At the PET-OMat-S (machine-learned potential) level, ordered Hf0.5Ti0.5O2 in P21212 ((001) in-plane biaxial strain of -3%, no out-of-plane cell relaxation) shows an E(ε) − E(0) of 32.00 meV atom⁻¹ and an avg. in-plane stress (+ = tension) of -15.81 GPa.
At the PBEsol level, ordered Zr0.5Ti0.5SiO4 in Pm (remark: doubtful) shows a direction-averaged hole mass mh (harmonic mean) of 2.061 m_0.
According to PBE, Mg7V in I4/mmm ((110) biaxial strain, ε = -2.4%) has a D(E) averaged from about 0.4 eV below to about 0.4 eV above EF of 0.511 states/eV per atom, a maximum local spin moment of 2.495 μB, an E(ε) − E(0) of 3.410 meV atom⁻¹ and an avg. in-plane stress (+ = tension) of -1.259 GPa.
At the optB88-vdW level, shandite (Ni3Pb2S2) shows an E_form of -0.4 eV per atom.
According to HSE06, caesium auride (CsAu) in Pm-3m (-0.75% strain applied along the [111] axis) has a calculated direct gap Eg,dir of 1.238 eV.
When unstrained CuCl (F-43m) is measured, the volume is 19.90 Å³/atom (diffraction). At the CHGNet 0.3.0+D3(BJ) (machine-learned potential) level, zinc-blende CuCl in F-43m (-0.75% biaxial strain in the (110) plane) shows a mean atomic volume of 19 Å3/atom.
According to LDA, a 2D sheet of WTiTe4 (remark: doubtful: it includes the strain energy of another functional's geometry) has an E_form of -0.2 eV per atom.
According to SevenNet-l3i5 (machine-learned potential), CoNi4Si10 in I4/mmm has a Hill shear modulus of 23.55 GPa, a modulus of elasticity (Hill average) of 67.38 GPa, an elastic modulus C11 of 198.2 GPa, an elastic modulus C12 of 133.7 GPa, an elastic modulus C13 of 151.3 GPa and an elastic modulus C33 of 179.5 GPa.
According to r²SCAN, MoCu in P4/mmm has a D(E) averaged from about 0.2 eV below to about 0.2 eV above EF of 0.667 states/eV per atom and an average band velocity magnitude at EF of 5.864 10⁵ m/s.
According to SevenNet-l3i5 (machine-learned potential), LiY6Ag in P-6m2 (remark: without LO-TO splitting) has an ω_max(Γ) of 251 cm^-1.
According to SCAN, Sr2ZrSnO6 in Pmm2 (remark: doubtful) has a direction-averaged hole mass mh (harmonic mean) of 1.395 m_0.
Measurements on InN (phase not stated) find a band gap of 0.7 eV (approximate, revised value). According to HSEsol, B1 indium mononitride has a calculated energy gap of 0.9 eV.
At the LAK level, ordered Zr0.5Hf0.5MoSi2 in Pmm2 (at 4 GPa) shows a D(E) averaged from about 0.2 eV below to about 0.2 eV above EF of 0.361 states/eV per atom.
According to PBE, CoFe2 in Fmmm ((001) biaxial strain, ε = -1%) has an average band velocity magnitude at EF of 4.088 10⁵ m/s, a spin polarisation of the electronic states near the Fermi level of -39.87 %, a maximum local spin moment of 2.572 μB, an E(ε) − E(0) of 2.659 meV atom⁻¹ and an avg. in-plane stress (+ = tension) of -3.939 GPa.
According to r²SCAN, ordered Sr0.5Ba0.5ZrO3 in P4/mmm has a mean atomic volume of 15 Å3/atom.
At the PET-OMAD-S (machine-learned potential) level, WSe3 in P21/c shows a minimum optical phonon frequency ω_min at the Γ point (imaginary modes negative) of 29.15 cm^-1.